Calculated properties

Cu$_2$GaInSe$_4$ (I$\bar{4}$), (001) in-plane biaxial strain of +3%, no out-of-plane cell relaxation by DFT-PBE → average nearest-neighbor distance 2.522 Å, d$_{min}$(Se–first shell) 2.491 Å, distance from selenium to the furthest atom in its first coordination sphere 2.684 Å
AlBNAs (P-6m2), at 4.5 GPa by PBE+D3(BJ) → calculated band gap E$_g$ 0.00 eV
Cd4TeO7 (F-43m) by SevenNet-l3i5 (machine-learned potential) → polycrystalline shear modulus in the Voigt-Reuss-Hill approximation 15.12 GPa, Hill-averaged Young's modulus 43.13 GPa, elastic stiffness c11 109.0 GPa, elastic stiffness c12 92.13 GPa, elastic stiffness c44 22.32 GPa
BaB2ZrO6 (R-3), -3% biaxial strain in the (0001) plane by DFT-PBEsol → unit-cell edge length a 5.017 Å, unit-cell parameter c 17.79 Å, density ρ 4.448 g/cm^3, average nearest-neighbor distance 1.575 Å, d$_{min}$(Zr–first shell) 2.073 Å, distance from zirconium to the furthest atom in its first coordination sphere 2.073 Å
Pd$_3$Sb$_2$Sn$_2$ (Cm) by PET-OMat-S (machine-learned potential) → V/N 21.5 Å^3/atom
Co$_2$Fe$_3$Ni (P2/m), under biaxial strain of -1% in the (100) plane by MACE-MPA-0 (machine-learned potential) → V/N 11.5 Å^3/atom
GeHfO$_8$TiZr (I$\bar{4}$), ε = +1.5% along [001], all other strain components zero by DFT-PBEsol → calculated smallest valence-to-conduction band gap at the same k-point 3.466 eV
HfSi$_4$Zr$_3$ (Pm) by DFT-PBEsol → V/N 17.2 Å^3/atom
wurtzite GaN (P63mc) by revPBE → calculated smallest valence-to-conduction band gap at the same k-point 1.743 eV; vs measured: band gap 3.4 eV (wurtzite, optical)
fcc Au, external pressure of 2.5 GPa by DFT-r2SCAN → V/N 17.3 Å^3/atom; vs measured: Au (Fm-3m) at ambient pressure: volume 16.96 Å³/atom (diffraction)
CdZn2S3 (P3m1) by DFT-PBEsol → V/N 21.0 Å^3/atom
Co$_3$Fe$_2$Ni$_6$Pt (Pm), under biaxial strain of +2% in the (010) plane by SevenNet-0 (machine-learned potential) → strain energy E$_s$ 4.251 meV atom⁻¹, average in-plane stress (tensile positive) 2.815 GPa
AlInIr$_2$Sc$_4$ (Pmmm) by DFT-PBE → density ρ 7.650 g/cm^3, average nearest-neighbor distance 2.862 Å, unit-cell edge length a 3.211 Å, unit-cell edge length b 6.387 Å, unit-cell parameter c 7.474 Å, avg. NN distance at the Ir site (8 neighbors) 2.794 Å
Al$_3$C$_3$Sc (P6$_3$/mmc), -0.5% [0001] uniaxial strain by DFT-r2SCAN → lowest optical-branch frequency at the BZ center (negative for an imaginary mode) 55.59 cm⁻¹
GeO$_4$Zr (Pmc2$_1$) by MACE-MPA-0 (machine-learned potential) → polycrystalline shear modulus in the Voigt-Reuss-Hill approximation 50.16 GPa, Hill-averaged Young's modulus 130.9 GPa, ν$_{VRH}$ 0.305, polycrystalline longitudinal elastic wave velocity v$_l$ 5.853 km s⁻¹, transverse wave speed c$_T$ in a polycrystalline solid 3.101 km s⁻¹, Debye temperature (elastic) 449.6 K
Hg$_5$S$_3$Se$_2$ (I$\bar{4}$m2) by DFT-r2SCAN → V/N 27.4 Å^3/atom
wurtzite AlSb by DFT-HSE06 → calculated band gap E$_g$ 1.49 eV; vs measured: AlSb (sphalerite, F-43m): band gap 1.58 eV (300 K, indirect)
antiperovskite Sr3PbO (Pm-3m) by MACE-MPA-0 (machine-learned potential) → polycrystalline longitudinal elastic wave velocity v$_l$ 3.938 km s⁻¹, transverse wave speed c$_T$ in a polycrystalline solid 2.415 km s⁻¹, Debye temperature (elastic) 261.4 K
AlAs$_2$Ga$_2$Sb (Imm2), -0.75% [100] uniaxial strain by DFT-r2SCAN → unit-cell edge length a 4.097 Å, unit-cell edge length b 4.132 Å, unit-cell parameter c 17.54 Å, density ρ 4.899 g/cm^3, average nearest-neighbor distance 2.498 Å, d$_{min}$(Ga–first shell) 2.475 Å
Hg$_3$MgTe$_5$Zn (Imm2) by DFT-PBEsol → V/N 32.9 Å^3/atom
CrBi2S2Te2, sheet, +3% biaxial strain in its plane by SevenNet-l3i5 (machine-learned potential) → strain energy E$_s$ 9.974 meV atom⁻¹, average in-plane stress (tensile positive) 2.478 N/m
WMo5 (P4/mmm) by DFT-PBE (remark: doubtful) → density of states within about 0.2 eV of the Fermi energy 0.550 states/eV per atom
La$_2$O$_4$Zn (I4/mmm) by DFT-PBEsol → calculated smallest valence-to-conduction band gap at the same k-point 2.480 eV
HfPtTe$_4$ (P2/m) by DFT (LDA) → density of states at the Fermi energy 0.385 states/eV per atom